DFT results

PBEsol gives rhombohedral Sc3Sn2N4 (R-3m, #166) (remark: without LO-TO splitting) a highest zone-center phonon of 687 cm-1. MACE-MPA-0 (machine-learned potential) predicts that tetragonal Mg3WN4 (I-42m, #121) (remark: without LO-TO splitting) has a highest zone-center phonon of 847 cm-1. PBEsol predicts that orthorhombic Hf2TiN (Cmmm, #65) (remark: without LO-TO splitting) has a highest zone-center phonon of 675 cm-1. rVV10 predicts that monoclinic C2H3AuClN (P2_1/m, #11) (at 0.5 GPa) (remark: without LO-TO splitting) has a highest zone-center phonon of 3026 cm-1. PET-OMAD-S (machine-learned potential) predicts that monoclinic In4AlN3P2 (Cm, #8) (remark: without LO-TO splitting) has a highest zone-center phonon of 648 cm-1. MACE-MPA-0 (machine-learned potential) predicts that orthorhombic Zr3Rh3Al2Ga (Amm2, #38) (remark: without LO-TO splitting) has a highest zone-center phonon of 302 cm-1. HSE06 predicts that Mn2Ni3Au3 (Pmmm) (remark: doubtful; without LO-TO splitting) has a highest zone-center phonon of 218 cm-1. PET-OMat-S (machine-learned potential) gives tetragonal LaBiTe (P4/nmm, #129) (remark: without LO-TO splitting) a highest zone-center phonon of 118 cm-1. MACE-MPA-0 (machine-learned potential) predicts that tetragonal KLaSn2O6 (I-42m, #121) (remark: without LO-TO splitting) has a highest zone-center phonon of 697 cm-1. PET-OMat-S (machine-learned potential) predicts that orthorhombic B6NSb5 (Pmm2, #25) (remark: without LO-TO splitting) has a highest zone-center phonon of 890 cm-1. PET-OMat-S (machine-learned potential) predicts that trigonal Mg2Zn4SeTe5 (P3m1, #156) (remark: without LO-TO splitting) has a highest zone-center phonon of 287 cm-1. SevenNet-0 (machine-learned potential) gives trigonal Sr3NiBi2O9 (P-3m1, #164) (remark: without LO-TO splitting) a highest zone-center phonon of 646 cm-1. PET-OMAD-S (machine-learned potential) predicts that ZrTa5C4 (P3m1) (remark: without LO-TO splitting) has a highest zone-center phonon of 669 cm-1. PET-OMAD-S+D3(BJ) (machine-learned potential) gives Cs2SrTe2 (Ibam) (remark: without LO-TO splitting) a highest zone-center phonon of 178 cm-1. PBEsol predicts that orthorhombic Pb3STe2 (Immm, #71) (remark: without LO-TO splitting) has a highest zone-center phonon of 169 cm-1. PBEsol gives trigonal LaCuCdAs2 (P3m1, #156) (remark: without LO-TO splitting) a highest zone-center phonon of 198 cm-1. MACE-MPA-0+D3(BJ) (machine-learned potential) gives tetragonal ordered AcY2O4I0.5Br0.5 (I4/mmm, #139) (remark: without LO-TO splitting) a highest zone-center phonon of 628 cm-1. PET-OMAD-S+D3(BJ) (machine-learned potential) gives LaAlCl6 (C2) (remark: without LO-TO splitting) a highest zone-center phonon of 363 cm-1. PET-OMat-S (machine-learned potential) gives HfTaSi2C4 (P3m1) (remark: without LO-TO splitting) a highest zone-center phonon of 772 cm-1. PET-OMAD-S (machine-learned potential) gives trigonal silver indium selenide (P3m1, #156) (remark: without LO-TO splitting) a highest zone-center phonon of 219 cm-1. As measured, AgInSe2 (I-42d) has a highest zone-centre phonon of 219 cm⁻¹ (single crystal, polarised far-infrared reflectivity at room temperature). MACE-MPA-0+D3(BJ) (machine-learned potential) predicts that orthorhombic H4Hg2P2BrCl (Pmm2, #25) (remark: without LO-TO splitting) has a highest zone-center phonon of 2343 cm-1. PET-OMat-S (machine-learned potential) gives IrNi5Cu4 (P4/mmm) (remark: without LO-TO splitting) a highest zone-center phonon of 277 cm-1. MACE-MPA-0 (machine-learned potential) predicts that tetragonal Zr3Ni4 (I4/mmm, #139) (remark: without LO-TO splitting) has a highest zone-center phonon of 178 cm-1. PBEsol predicts that tetragonal Ti2Mo2Ru (I4/mmm, #139) (remark: without LO-TO splitting) has a highest zone-center phonon of 337 cm-1.